In2CN (R-3m)
functional: LDA
formation energy: 0.67 eV/atom

ordered Ge0.5Si0.5O2 (C2221)
functional: MACE-MPA-0 (machine-learned potential)
formation energy: -2.39 eV/atom

Mn6GaSn (P-6m2)
functional: PET-OMat-S (machine-learned potential)
remark: not the ground state
volume: 13.2 Å³/atom

niobium oxyphosphate (P4/nmm)
functional: MACE-MPA-0 (machine-learned potential)
formation energy: -2.60 eV/atom

BaSr2S3 (P-3m1)
functional: PBEsol
lowest optical phonon at the zone centre (negative if imaginary): 75.19 cm⁻¹
mean electronic relative permittivity: 4.956

aluminum arsenide, ε_biax = -3% in the (001) plane
functional: GW (G₀W₀@LDA)
computed smallest direct gap: 2.460 eV
experimental value: unstrained AlAs (zincblende, F-43m): smallest direct gap 3.03 eV (300 K, excitonic gap, high impurity content, photoluminescence)

ordered Ba2Zn0.5Cd0.5Sn (R-3m)
functional: LDA
computed band gap: 0.00 eV

Cu3In2AlO6 (C2/m), -1% uniaxial deformation along [100]
functional: CHGNet 0.3.0 (machine-learned potential)
energy relative to the unstrained cell: 0.666 meV/atom
uniaxial stress, positive in tension: -1.615 GPa

CaGa2Al2 (C2/m)
functional: PBEsol
formation energy: -0.28 eV/atom

Sc2GeTiO7 (Cm)
functional: PBE
volume: 13.2 Å³/atom

Bi2Sb4Se2Te7 (Cm), +3% biaxial strain in the (100) plane, other dimensions held
functional: PBE+D3(BJ)
computed smallest direct gap: 0.255 eV

Pb3Si5 (Amm2), same cell size and shape as Sn3Si5
functional: r2SCAN
density of states within about 0.2 eV of the Fermi level: 0.179 states/eV per atom

Ti2TaMoAl12 (P4/mmm)
functional: LDA
computed band gap: 0.00 eV

NaBiSSe (I41md), -1.5% biaxial strain in (110), no Poisson relaxation
functional: PBE
mean distance to the nearest neighbour: 2.841 Å
shortest distance from S to its first shell of neighbours: 2.792 Å
longest distance from S to its first shell of neighbours: 2.977 Å

cubic PbZrO3 (Pm-3m)
functional: r²SCANh
computed band gap: 3.51 eV

Re2FeCo20B6 (Fm-3m)
functional: PBE
volume: 9.8 Å³/atom

trigonal selenium, ε_biax = -2% in the (0001) plane
functional: PBE+D3(BJ)
volume: 23.7 Å³/atom
experimental value: unstrained Se (P3221): volume 27.10 Å³/atom (diffraction)

BaSnP2O8 (C2/m)
functional: PBEsol
remark: doubtful
hole mass (harmonic mean over directions): 2.326 m_e

ordered Si0.5Ge0.5 (P3m1)
functional: LDA
volume: 20.6 Å³/atom

KBiHf2O6 (I-42m)
functional: HSEsol
computed smallest direct gap: 3.537 eV

PdCuSn8 (C222)
functional: PBEsol
volume: 23.4 Å³/atom

LaBiAl2O6 (I-42m), -1.5% strain along [001], no Poisson relaxation
functional: r2SCAN
mean distance to the nearest neighbour: 2.006 Å
shortest distance from La to its first shell of neighbours: 2.501 Å
longest distance from La to its first shell of neighbours: 2.830 Å

CuNb (Pm-3m)
functional: PBEsol
remark: doubtful
density of states within about 0.2 eV of the Fermi level: 0.646 states/eV per atom

InGa3Al2N6 (Cm), ε_biax = +3% in the (010) plane
functional: HSE06@PBE
computed band gap: 2.43 eV